Computed values

C19H16ClNO2 (P-1, no. 2); r2SCAN+rVV10; cell volume per atom 10 Å3/atom
NaCoAsO4 (R-3); r2SCAN+U; cell volume per atom 14 Å3/atom
C4H6O4 (P21/c); r2SCAN+rVV10; cell volume per atom 8 Å3/atom [lab value: volume = 8.92 Å³/atom (298 K, diffraction)]
RbCuUTe3 (Cmcm, no. 63); r2SCAN+rVV10; cell volume per atom 33 Å3/atom
Ta4MoFe3 (Pmmm); DFT-r2SCAN; cell volume per atom 15 Å3/atom
La2Pd3CuSi4 (P-4m2, no. 115); DFT-r2SCAN; cell volume per atom 18 Å3/atom
Rb2MoS3 (P-1, no. 2); r2SCAN+rVV10; cell volume per atom 30 Å3/atom
Na2PbO3 (C2/m, no. 12); DFT-r2SCAN; cell volume per atom 13 Å3/atom
Rh4In3Al (P4/mmm); DFT-r2SCAN; cell volume per atom 16 Å3/atom
PbI2 (P63mc); r2SCAN+rVV10; cell volume per atom 42 Å3/atom [lab value: PbI2 (R-3m): volume = 41.84 Å³/atom (diffraction)]
K2CaPbCl6 (P21/c); r2SCAN+rVV10; cell volume per atom 29 Å3/atom
Eu5Cd2Sb5F (Cmcm, no. 63); r2SCAN+rVV10; cell volume per atom 28 Å3/atom [lab value: volume = 29.02 Å³/atom (120 K, diffraction)]
Ca3Al2TiSi3O13F2 (P-1); DFT-r2SCAN; cell volume per atom 11 Å3/atom
Zr3RhPt2In2Al (Amm2, no. 38); DFT-r2SCAN; cell volume per atom 19 Å3/atom
NaLi2PuBi2 (P-3m1, no. 164); r2SCAN+rVV10; cell volume per atom 25 Å3/atom
Rb2CeCoO4 (I-4, no. 82); r2SCAN+U; cell volume per atom 19 Å3/atom
Li2CaAl2Ge2 (R-3m, no. 166); DFT-r2SCAN; cell volume per atom 18 Å3/atom
Ba3CrU2S9 (P-3m1, no. 164); r2SCAN+rVV10; cell volume per atom 25 Å3/atom
HfZr2Bi3 (Cmcm, no. 63); r2SCAN+rVV10; cell volume per atom 25 Å3/atom
CaLa2Cu2Zn2Si4 (Immm); DFT-r2SCAN; cell volume per atom 20 Å3/atom
SmZn5 (P6/mmm, no. 191); DFT-r2SCAN; cell volume per atom 17 Å3/atom [lab value: volume = 17.68 Å³/atom (diffraction)]
La3Au4Zn2 (C2/m, no. 12); DFT-r2SCAN; cell volume per atom 24 Å3/atom
K5Pr4Si4O16F (I-4, no. 82); DFT-r2SCAN; cell volume per atom 14 Å3/atom
Na2Lu(CO3)2F (C2/c, no. 15); DFT-r2SCAN; cell volume per atom 12 Å3/atom [lab value: volume = 12.53 Å³/atom (293 K, diffraction)]
La2RuPt3Ga4 (P-4m2, no. 115); DFT-r2SCAN; cell volume per atom 19 Å3/atom
Mg4NiRh (I422); DFT-r2SCAN; cell volume per atom 18 Å3/atom
Pd4AuAl (C2/m); DFT-r2SCAN; cell volume per atom 15 Å3/atom
NbMoRh6 (P-6m2, no. 187); DFT-r2SCAN; cell volume per atom 14 Å3/atom
LaYPtZn (Amm2, no. 38); DFT-r2SCAN; cell volume per atom 25 Å3/atom
Ra2UZrO6 (Fm-3m, no. 225); r2SCAN+U; cell volume per atom 17 Å3/atom
NiGaBO4 (Cmcm, no. 63); r2SCAN+U; cell volume per atom 9 Å3/atom
PaRuGa2 (P21/m); DFT-r2SCAN; cell volume per atom 18 Å3/atom